Simulation summary

compound	space group	case	method	remark	result	observed
CoNiAl2	Pmma	(100) surface, 4.0 Å film	DFT-PBEsol	-	density of states within about 0.2 eV of the Fermi level 0.789 states/eV per atom	-
TiNbC₂	R3̄m	(112̄0) surface, 6.2 Å thick film	DFT-PBE	-	density of states within about 0.2 eV of the Fermi level 0.549 states/eV per atom	-
GaSe	P63/mmc	(10-10) surface, 16.3 Å film	revPBE+D3(BJ)	-	density of states within about 0.2 eV of the Fermi level 0.296 states/eV per atom	-
bcc Fe	Im-3m	(111) surface, 7.4 Å film	DFT-PBE	doubtful	density of states within about 0.2 eV of the Fermi level 1.130 states/eV per atom	-
PdNiSi₂	-	(010)-oriented film, film thickness ~11 Å, plane indexed on the ordered lattice, Sn replacing the outermost Si atoms	DFT-PBEsol	-	density of states within about 0.2 eV of the Fermi level 0.388 states/eV per atom	-
B₃N₂As	C2/m	(1 0 0) surface, 16.2 Å thick film	DFT-PBE	-	density of states within about 0.2 eV of the Fermi level 0.130 states/eV per atom	-
Ag	R3̄m	(0001) surface, 21.8 Å thick film	DFT-PBEsol	-	density of states within about 0.2 eV of the Fermi level 0.307 states/eV per atom	-
ZrN	-	(101̄0)-oriented film, approx. thickness 8 Å, Ti instead of the outermost Zr	DFT-r2SCAN	-	density of states within about 0.2 eV of the Fermi level 0.324 states/eV per atom	-
PtFe	R3̄m	(101̄0) surface, 3.9 Å thick film	DFT-PBEsol	-	density of states within about 0.2 eV of the Fermi level 0.974 states/eV per atom; spin polarisation near the Fermi level -53.31 %; largest spin moment on one atom 3.096 μB	-
Co₂Ag	I4/mmm	(1 1 0) surface, 9.4 Å thick film	DFT-PBEsol	-	density of states within about 0.2 eV of the Fermi level 0.881 states/eV per atom; spin polarisation near the Fermi level -65.84 %; largest spin moment on one atom 1.782 μB	-
FeNiB2	Pmc21	(010) surface, 3.9 Å film	DFT-PBEsol	doubtful	density of states within about 0.2 eV of the Fermi level 1.120 states/eV per atom	-
AuCdSb	F4̄3m	(1 1 0) surface, 11.8 Å thick film	PBE+D3(BJ)	-	density of states within about 0.2 eV of the Fermi level 0.352 states/eV per atom	-
MoCoNiSi3	R3m	(11-20) surface, 5.7 Å film	DFT-PBEsol	-	density of states within about 0.2 eV of the Fermi level 0.746 states/eV per atom	-
TaC	P63mc	(10-10) surface, 14.7 Å film	DFT-PBE	-	density of states within about 0.2 eV of the Fermi level 0.357 states/eV per atom	-
L21 Ru₂FeSn	-	-	DFT-r2SCAN	-	density of states within about 0.2 eV of the Fermi level 0.493 states/eV per atom; mean Fermi velocity 4.478 10⁵ m/s; spin polarisation near the Fermi level 18.91 %; largest spin moment on one atom 3.294 μB	ordered moment = 3.16 μB (for Fe, 15 K, neutron powder diffraction)
Ni₂GeSi	Pmc2₁	(0 1 0) surface, 16.9 Å thick film	revPBE	-	density of states within about 0.2 eV of the Fermi level 0.431 states/eV per atom	-